PTeCl in P6$_{3}$mc, No. 186 by r²SCAN+D4 -> density 4.30 g/cm³, energy above competing phases 180 meV/atom
FeTiAs in P4/nmm, No. 129 by DFT (r2SCAN) -> net moment 0.00 μB per atom
MnNbP in Pnma, No. 62 by DFT (PBE) -> shear modulus 112.5 GPa, Young's modulus 287 GPa
Cd$_{3}$SeI$_{4}$ in P1, No. 1 by hybrid DFT (HSE06) -> volume 40.6 Å³ per atom
Sn$_{2}$SrAs$_{2}$ in R-3m, No. 166 by DFT (PBE) -> net moment 0.00 μB per atom
LiGaH4 in I41/amd by Slack's formula on r²SCAN's elastic constants -> lattice thermal conductivity at 300 K by Slack's formula 0.8 W/(m K)
PbLaO$_{5}$N in Cm, No. 8 by vdW-DF-cx -> volume 15.1 Å³ per atom
Sc$_{2}$Ba$_{3}$O$_{5}$Cl$_{2}$ in I4/mmm, No. 139 by hybrid DFT (HSE06) -> calculated least direct gap 5.47 eV
dirubidium tungstate in Fddd, No. 70 by DFT (PBE) -> net moment 0.00 μB per atom
Na2BaHfSi2O8 in P-3 by DD-RSH-CAM with spin-orbit coupling -> calculated band gap 7.98 eV
AuNaTe in P6$_{3}$/mmc, No. 194 by HSE06 with spin-orbit coupling -> calculated band gap 0.00 eV
SnMgNa$_{5}$Sb in P-6m2, No. 187 by r²SCAN+rVV10 -> volume 27.9 Å³ per atom
antifluorite Na2S in Fm-3m by DFT (PBE) -> shear modulus 18.1 GPa, Young's modulus 45 GPa
antimony sulfide bromide in Pnma, No. 62 by r²SCAN+D4 -> density 4.76 g/cm³, energy above competing phases -40 meV/atom [experiment: density = 4.94 g/cm³ (298 K, X-ray)]
Pa$_{2}$CuO$_{6}$ in P2$_{1}$/c, No. 14 by the learned potential PET-MAD, at its own relaxed structure and not DFT's -> volume in a learned potential, at its own relaxed structure 12.59 Å³ per atom, formation energy in a learned potential, at its own relaxed structures -3.133 eV per atom, energy above rivals in a learned potential, at its own relaxed structures 34 meV per atom
TiFeCa$_{2}$O$_{6}$ in P-1, No. 2 by DFT (r2SCAN) -> energy of formation -2.83 eV per atom
C1b RhMnSb by DFT (r2SCAN) -> shear modulus 36 GPa, Young's modulus 100 GPa
AuLaAs in P-3m1, No. 164 by DFT (PBE) -> energy of formation -0.98 eV per atom
PdSr$_{6}$Ba$_{3}$ in P-1, No. 2 by DFT (r2SCAN) -> net moment 0.03 μB per atom
MnCoAs in P4/nmm by DFT (PBE) -> net moment 0.00 μB per atom
FeCo$_{3}$O$_{6}$ in R3, No. 146 by DFT (PBE) -> volume 8.7 Å³ per atom
CuBr2 in I-42d by r²SCAN+rVV10 -> volume 26.9 Å³ per atom [experiment: CuBr2 (C2/m): volume = 25.58 Å³/atom (293 K, diffraction)]
BiPbRh$_{3}$Ba in P-6m2, No. 187 by DFT (r2SCAN) -> density 10.63 g/cm³, energy above competing phases 89 meV/atom, cohesive energy 4.24 eV/atom, states at Fermi level 0.30 per eV per atom
HgTl$_{2}$O$_{2}$F$_{4}$ in Ccce, No. 68 by DFT (PBE) -> net moment 0.00 μB per atom
Y13Ni2Al3 in Immm by DFT (r2SCAN) -> net moment 0.00 μB per atom
manganese(II) titanate-II by DFT (r2SCAN) -> largest atomic moment 4.06 μB, magnetisation 0.00 T, lead of parallel spins over the best other order -43 meV per magnetic atom [experiment: ordered moment = 3.9 μB (for Mn, at 2 K, by neutron diffraction)]
Ti2Be4B2C3 in R-3m by r²SCAN+rVV10 -> volume 7.9 Å³ per atom
weberite-type TaLa$_{3}$O$_{7}$ by r²SCANh -> calculated band gap 4.86 eV [experiment: band gap = 4.6 eV (orthorhombic weberite)]
CrRbO$_{2}$ in R-3m, No. 166 by r²SCAN+U -> calculated least direct gap 3.05 eV
lead metagermanate in R-3, No. 148 by DFT (r2SCAN) -> energy of formation -1.65 eV per atom
La2NiTiO6 in P21/c by r²SCAN+U -> energy of formation -3.25 eV per atom
MnLiS$_{2}$ in Pnnm, No. 58 by r²SCAN+rVV10 -> calculated band gap 1.05 eV